DFT results

AcTe2F (#38) by r²SCAN+rVV10, for the best-conducting or the mean polarisation -> energy of the lowest plasmon for the best-conducting or the mean polarisation 2.76 eV
Cs2Sb2B2O7 (#164) by r²SCAN+rVV10 -> energy of formation -2.06 eV/atom
MgTaOs2 (Fm-3m) by r2SCAN -> phonon-limited resistivity at 300 K 15.6 μΩ cm
gadolinium fluoride (#176) by derived from harmonic phonons (r²SCAN, with PBEsol's Born charges) -> harmonic heat capacity per volume at 298 K by r2SCAN 2.54 MJ/(m³·K)
LaZn3Al (#119) by r2SCAN -> net moment 0.00 μB/atom
Hf2Si (I4/mcm) by PBEsol -> phonon-limited resistivity at 300 K 22.3 μΩ cm
palladium monogermanide (#221) by PBEsol -> volume 15.2 Å³/atom; vs measured: PdGe (Pnma): volume = 15.75 Å³/atom (diffraction)
Y2PtAs2 (#186) by r2SCAN -> share of sunlight that a flat surface absorbs 57 %, plasmonic quality −ε1/ε2 at 633 nm 0.00, reflectance at 633 nm 47 %, transmittance of daylight through a film 10 nm thick 37 %
RbNa2BN2 (#139) by r2SCAN -> electronic permittivity 3.13, lowest optical vibration at Γ 80 cm⁻¹, highest vibration at Γ, with the longitudinal shift 1748 cm⁻¹, mean frequency of the polar vibrations 111 cm⁻¹
NaAlTe2 (Pna21) by r²SCAN+rVV10 -> calculated band gap 2.75 eV
Y4ZrIn3 (#162) by r2SCAN -> density 5.86 g/cm³, energy above competing phases 59 meV/atom, cohesive energy 4.16 eV/atom
L12 ScIr3 (Pm-3m) by r2SCAN -> volume 15.0 Å³/atom